Simulation summary

According to LAK, CdCu6Li in P4/mmm (remark: doubtful: it includes the strain energy of another functional's geometry) has a formation enthalpy of 0.09 eV atom⁻¹.
According to optB88-vdW, CaBSnN in P4/nmm has a formation enthalpy of -0.58 eV atom⁻¹.
At the RPBE level, L12 Au3Pd in Pm-3m shows a density of states within about 0.2 eV of the Fermi energy of 0.387 states/eV per atom.
According to r2SCAN+D3(BJ), magnesium germanium nitride (MgGeN2) in P3m1 (+0.8% [0001] uniaxial strain) has a volume of 11.9 A^3/atom.
At the PET-OMat-S (machine-learned potential) level, FeCd13 in C2/m (+1.5% uniaxial strain along [010]) shows a total energy per atom referenced to zero strain of 0.308 meV atom⁻¹ and a uniaxial stress (tension positive) of 0.313 GPa.
According to GFN1-xTB (tight binding), SiGe in I-4m2 has a Voigt–Reuss–Hill shear modulus of 39.54 GPa, a polycrystalline Young's modulus (Hill) of 101.6 GPa, a single-crystal elastic constant C11 of 137.1 GPa, a single-crystal elastic constant C12 of 41.30 GPa and a single-crystal elastic constant C13 of 59.34 GPa.
According to SevenNet-l3i5 (machine-learned potential), ordered Ge0.75Sn0.25 in R3m (-1.5% [11-20] uniaxial strain) has a volume of 26.2 A^3/atom.
At the PBE level, Fe2Ni2N in P4/mmm shows a magnetization M of 1.19 μB per atom.
According to LDA, Ti3Hf3N8 in Imm2 (remark: doubtful) has a harmonic average of the effective mass of holes over crystal directions of 0.696 m_e.
According to PBE+D3(BJ), TaMoS4 in P-6m2 has a single-crystal elastic constant C33 of 66.51 GPa and a single-crystal elastic constant C44 of 13.40 GPa.
At the PBEsol level, Ta3HfO8 in Cmmm shows a volumetric mass density of 11.47 g/cm^3, an average nearest-neighbour interatomic distance of 2.143 angstrom, a cell parameter a of 7.076 angstrom, a lattice parameter b of 9.896 angstrom, a lattice parameter c of 3.513 angstrom and an average distance from the Ta site to its 4 nearest neighbors of 2.144 angstrom.
According to RPBE, NiAl in Pmmn has a density of states within about 0.2 eV of the Fermi energy of 0.636 states/eV per atom and an average Fermi velocity of 4.418 10⁵ m/s.
At the revPBE+D3(BJ) level, AlInS3 in Cm (-3% [010] uniaxial strain) shows an effective mass of electrons of 0.35 m_e.
According to PBEsol+D3, GaSr6N5 in P63/mcm has a harmonic average of the effective mass of holes over crystal directions of 2.361 m_e.
According to PBEsol, ordered Ge0.5Si2.5N4 in I-4 (+4.5% (100) biaxial strain, out-of-plane dimension fixed) (remark: without LO-TO splitting) has a highest-frequency Γ mode without LO–TO splitting of 838 cm-1.
According to PBE, LuCu2InO4 in P-3m1 has a single-crystal elastic constant C33 of 296.2 GPa, a single-crystal elastic constant C44 of 17.25 GPa, a polycrystalline Poisson's ratio ν (Hill average) of 0.361, an aggregate compressional wave velocity V_P of 4.974 km/s, a shear sound speed (polycrystalline) of 2.319 km/s and a θ_D^el of 318.1 K.
At the SCAN level, TiZrPbSrO6 in Pmm2 (+1.5% [001] uniaxial strain) shows a calculated smallest direct gap of 3.263 eV.
According to Stillinger-Weber (force field), HgCd5S3Se3 in Cm (+1% isotropic strain within the (001) plane) has a total energy per atom referenced to zero strain of 1.786 meV atom⁻¹ and a mean in-plane normal stress in the tension-positive convention of 1.069 GPa.
According to PBE+D3(BJ), PtVHfSe6 in P3m1 (+2% isotropic strain within the (11-20) plane) has a volume of 22.0 A^3/atom.
According to PET-OMAD-S (machine-learned potential), wurtzite GaAs in P63mc (+3.6% uniaxial strain along [11-20], other dimensions held) has a wavenumber of the lowest-lying optical phonon at the Brillouin zone centre (negative if imaginary) of 53.61 cm-1.
At the PBEsol level, alpha-Zr2N2S (+2.4% isotropic strain within the (11-20) plane) (remark: without LO-TO splitting) shows a highest-frequency Γ mode without LO–TO splitting of 580 cm-1.
According to CHGNet 0.3.0 (machine-learned potential), caesium calcium hydride (CsCaH3) in Pm-3m has a volume of 19.7 A^3/atom.
At the PET-OMat-S (machine-learned potential) level, CsCl-type iron rhodium shows a volume of 13.5 A^3/atom. In experiments on it, the volume is 13.41 Å³/atom (diffraction).
According to PBEsol, ordered TiNiGe0.25Si0.75 in Pm has a volume of 13.0 A^3/atom.
According to LAK, TiNbSe4 in Pmn21 (remark: doubtful) has a density of states within about 0.4 eV of the Fermi energy of 0.493 states/eV per atom.
According to PBEsol, PdHgO2 in Pmna (remark: doubtful: the gap is so narrow that the bands may be crossed or inverted) has a calculated electronic band gap of 0.04 eV.
According to SevenNet-0 (machine-learned potential), Zn3SSe2 in I-4m2 has a formation enthalpy of -0.74 eV atom⁻¹.
At the r2SCAN level, Li4NbAg3O8 in C2/m (remark: doubtful: it includes the strain energy of another functional's geometry) shows a formation enthalpy of -1.40 eV atom⁻¹.
According to PBE+U, MnCoLi2F7 in C2/m has a largest single-site spin moment (m_max) of 3.880 Bohr magnetons.
At the rVV10 level, SnGeO2 in P4/nmm (+1.5% biaxial strain in the (001) plane) shows a volume of 17.1 A^3/atom.
At the PBE level, ScBiO2S in I4mm shows a volumetric mass density of 6.531 g/cm^3, an average nearest-neighbour interatomic distance of 2.353 angstrom, a cell parameter a of 3.720 angstrom, a lattice parameter c of 11.68 angstrom and an average distance from the S site to its 22 nearest neighbors of 3.457 angstrom.
According to LDA, HfPbLi2Se4 in Pmm2 (remark: doubtful) has a harmonic average of the effective mass of holes over crystal directions of 0.457 m_e.